Simulation summary

YSeI (space group Pmmn), -3% biaxial strain in the (001) plane / optB88-vdW (remark: without LO-TO splitting) / highest phonon wavenumber at q = 0 (without LO–TO splitting) 233 1/cm
Al4NiPdRu4 (space group #38), -1% uniaxial deformation along [001] / DFT (PBEsol) (remark: without LO-TO splitting) / highest phonon wavenumber at q = 0 (without LO–TO splitting) 370 1/cm
AuHTe (space group #2) / HSE06+D3(BJ) (remark: without LO-TO splitting) / highest phonon wavenumber at q = 0 (without LO–TO splitting) 4139 1/cm
S4Se2Sn2Zr (space group #156), +1.5% uniaxial deformation along [11-20] / HSE06+D3(BJ) (remark: without LO-TO splitting) / highest phonon wavenumber at q = 0 (without LO–TO splitting) 361 1/cm
Ca2SnO4 (calcium orthostannate) (space group #55), (001) plane strained biaxially by -3% / PET-MAD-S 1.6 (machine-learned potential) (remark: without LO-TO splitting) / highest phonon wavenumber at q = 0 (without LO–TO splitting) 647 1/cm
L21 Cu2InSc / PET-OMAD-S (machine-learned potential) (remark: without LO-TO splitting) / highest phonon wavenumber at q = 0 (without LO–TO splitting) 234 1/cm
Ag2Pd3PtS6 (space group #164), at 4 GPa / DFT (PBEsol) (remark: without LO-TO splitting) / highest phonon wavenumber at q = 0 (without LO–TO splitting) 360 1/cm
GeSSc2 (space group #122) / DFT (r2SCAN) (remark: without LO-TO splitting) / highest phonon wavenumber at q = 0 (without LO–TO splitting) 302 1/cm
Ba2In2O5 (barium indate) (space group #121) / DFT (PBEsol) (remark: without LO-TO splitting) / highest phonon wavenumber at q = 0 (without LO–TO splitting) 661 1/cm
ordered Ga0.5Al0.5P (space group #160), under biaxial strain of +1.5% in the (0001) plane, other dimensions fixed / DFT (r2SCAN) (remark: without LO-TO splitting) / highest phonon wavenumber at q = 0 (without LO–TO splitting) 425 1/cm
HfMoS3Te (space group #156), at 4 GPa / r²SCAN+D3(BJ) (remark: without LO-TO splitting) / highest phonon wavenumber at q = 0 (without LO–TO splitting) 450 1/cm
HfTaNbIr (space group F-43m) / hybrid DFT (HSE06) (remark: without LO-TO splitting) / highest phonon wavenumber at q = 0 (without LO–TO splitting) 207 1/cm
Bi4Sb2Se3 (space group P-3m1), on the lattice of Bi4As2Se3 / rVV10 (remark: without LO-TO splitting) / highest phonon wavenumber at q = 0 (without LO–TO splitting) 160 1/cm
moncheite (platinum ditelluride), under +1.5% shear between [1-100] and [11-20] / DFT (r2SCAN) (remark: without LO-TO splitting) / highest phonon wavenumber at q = 0 (without LO–TO splitting) 170 1/cm
Mo2GaC MAX phase (space group P63/mmc), +2% biaxial strain in the (0001) plane / DFT (PBEsol) (remark: without LO-TO splitting) / highest phonon wavenumber at q = 0 (without LO–TO splitting) 608 1/cm
NbS2 (niobium disulfide) (space group #160), cell parameters taken from NbSe2 / rVV10 (remark: without LO-TO splitting) / highest phonon wavenumber at q = 0 (without LO–TO splitting) 352 1/cm [measured: unstrained NbS2 (3-layer polytype, R3m): highest zone-centre phonon = 450 cm⁻¹ (Raman spectroscopy)]